Calculated properties

HSE run on γ-CuTi-type TiAg (remark: without LO-TO splitting) finished: highest zone-center phonon = 318 cm⁻¹
GGA-PBEsol run on HfTaNbIr (F-43m) finished: elastic constant C44 = 78.46 GPa, Drude plasma energy (mean over directions) = 4.946 eV, resistivity times mean free path, ρλ (mean over directions) = 10.03 10⁻¹⁶ Ω m², Poisson's ratio (Hill average) = 0.324, longitudinal speed of sound in a polycrystal = 4.605 km/s, transverse speed of sound in a polycrystal = 2.351 km/s
mBEEF run on Sr4SbBiO (I4mm), keeping the Ba4SbBiO lattice finished: calculated band gap = 1.1 eV
GGA-PBEsol run on Mg2Zn3Se4Te (Imm2), at 8 GPa finished: lowest optical phonon at the zone centre (negative if imaginary) = 12.68 cm⁻¹, mean electronic relative permittivity = 6.456, long-wavelength refractive index (mean over directions) = 2.541
HSE run on CsRbThPbS4 (P2/m) finished: calculated band gap = 2.6 eV
rVV10 run on PbHg2ZnS4 (Pmm2) finished: calculated band gap = 0.5 eV
r²SCAN run on Sn3P4 (tin phosphide) (P-43m) (remark: without LO-TO splitting) finished: highest zone-center phonon = 320 cm⁻¹
GGA-PBEsol run on ZrTi2Ni3Si3 (zirconium titanium nickel silicide) (P3m1), (0001) in-plane biaxial strain of +1.5% finished: energy relative to the unstrained cell = 6.536 meV/atom, mean in-plane stress, positive in tension = 4.672 GPa
evGW@r2SCAN run on ZnTlAlSe3Te (P1) finished: calculated band gap = 1.5 eV
r²SCAN run on Au2InPd2Sb (gold indium palladium antimonide) (P-4m2) finished: density = 11.26 g/cm³, mean distance to the nearest neighbour = 2.765 Å, lattice constant a = 3.872 Å, lattice constant c = 8.298 Å, mean distance from the Pd site to its 4 nearest neighbours = 2.738 Å
LDA run on HfSi2C3 (Imm2) finished: calculated smallest direct gap = 0.431 eV
AM05 run on LaPdBi intermetallic (F-43m) finished: calculated band gap = 0.3 eV; vs experimental value: band gap = 0.05 eV (polycrystal, thermal activation of resistivity above room temperature)
r²SCAN run on Ga2AlAs3 (gallium aluminum arsenide) (I-4m2), (001) in-plane biaxial strain of +1% finished: lattice constant a = 4.054 Å, lattice constant c = 16.82 Å, density = 4.698 g/cm³, mean distance to the nearest neighbour = 2.463 Å, shortest distance from As to its first shell of neighbours = 2.461 Å, longest distance from As to its first shell of neighbours = 2.468 Å
r²SCAN run on Ba2As (barium arsenide) (I4/mmm) finished: lowest optical phonon at the zone centre (negative if imaginary) = -27.39 cm⁻¹
GGA-PBEsol run on CsRbLi2Te2 (cesium rubidium lithium telluride) (P4mm) finished: formation energy = -1.1 eV per atom
GGA-PBEsol run on MgB2C2 (Pnnm), applied [010]–[001] shear of +5.4% (remark: without LO-TO splitting) finished: highest zone-center phonon = 1157 cm⁻¹
r²SCAN run on SrPt3Zn2 intermetallic (P6/mmm) finished: resistivity times mean free path, ρλ (along c) = 8.014 10⁻¹⁶ Ω m²
GGA-PBEsol run on AgPtCuAl intermetallic (Pmmm) finished: formation energy = -0.4 eV per atom
MS-PBEl run on Pb3Zn2Se5 (R3m) (remark: doubtful: it includes the strain energy of another functional's geometry) finished: formation energy = -0.5 eV per atom
PBEsol+DMFT run on Cs2AgAuTiS4 (C222) finished: largest lasting moment of a d shell in the paramagnet = 0.050 μB, largest instantaneous moment of a d shell = 1.494 μB
DD-r2SCANH run on CdZn3S3Te (P3m1), ε = +1.5% along [1-100], all other strain components zero finished: calculated smallest direct gap = 1.532 eV
M06 run on Ca2CuO2Br (R-3m), keeping the Ca2CuO2Cl lattice finished: calculated band gap = 5.2 eV
EAM (force field) run on CoPt2Ni2 (I4mm) finished: volume = 12 Å³ per atom
r²SCAN run on Bi4As2Se3O (Cm) finished: formation energy = -0.4 eV per atom
r²SCAN run on Ba4SeTe3 (Cmmm), (001) in-plane biaxial strain of +1.6% (remark: without LO-TO splitting) finished: highest zone-center phonon = 119 cm⁻¹
GGA-PBEsol run on Sn3As4 (tin arsenide) (I-43d) finished: volume = 26 Å³ per atom
rMS-RPBEl run on TiW6Ga (Amm2) finished: calculated band gap = 0.0 eV
LC-ωPBE run on In2Ga3As2Sb3 (R3m) finished: calculated band gap = 4.0 eV
GGA-PBEsol run on AgInTe2O8 (C2/m), +3% biaxial strain in the (001) plane (remark: doubtful: it relaxed to a cell whose proportions differ from the given one's by over 8%) finished: lowest optical phonon at the zone centre (negative if imaginary) = 54.37 cm⁻¹
PBEsol+D3 run on face-centered cubic aluminium, under uniaxial strain of -3.6% in the [111] direction finished: density of states within about 0.2 eV of the Fermi level = 0.371 states/eV per atom, mean Fermi velocity = 14.86 10⁵ m/s, Drude plasma energy (mean over directions) = 12.43 eV, Drude plasma energy (in the basal plane) = 12.63 eV, Drude plasma energy (along c) = 12.01 eV, resistivity times mean free path, ρλ (mean over directions) = 5.059 10⁻¹⁶ Ω m²; vs experimental value: unstrained Al (Fm-3m): plasma energy = 15.3 eV (Drude fit to optical data), plasma energy = 15.1 eV (Drude plasma energy), product of resistivity and mean free path = 7.6 10⁻¹⁶ Ω m² (single crystal, by Fuchs' model, residual resistivity against thickness); unstrained Al (fcc, Fm-3m): plasma energy = 14.75 eV (optical)
HSE run on MgInCu intermetallic (P4/nmm) finished: calculated band gap = 0.0 eV
GGA-PBEsol run on LaPbSbO6 (P312) finished: lowest optical phonon at the zone centre (negative if imaginary) = 88.30 cm⁻¹, mean electronic relative permittivity = 4.514, long-wavelength refractive index (mean over directions) = 2.125, birefringence (extraordinary less ordinary index) = -0.161